First-principles data

Cs$_{2}$Sb in Pnma, lattice parameters and atomic positions from r2SCAN+rVV10 / r2SCAN+rVV10 with independent particles and HSE06's gap, where absorption reaches 1 per μm (remark: by direct transitions alone, 0.22 eV above the indirect gap) / calculated E$_{g}$,opt 1.10 eV
double perovskite Ca$_{3}$WO$_{6}$ / LAK / a-axis length 5.558 Å / cell parameter along the b axis 5.835 Å / cell length c 9.746 Å / unit-cell angle β 124.48 deg [experiment: a = 5.54, b = 5.79 Å (powder XRD, on the paper's own axes)]
Ba$_{3}$Cr$_{2}$O$_{8}$ in R-3m / r2SCANh / spin magnetic moment of Cr 0.76 μ_B
Zn$_{3}$In$_{2}$S$_{6}$ in P3m1 / revPBE / volume per atom 23 Å^3/atom [experiment: volume 22.29 Å³/atom (diffraction)]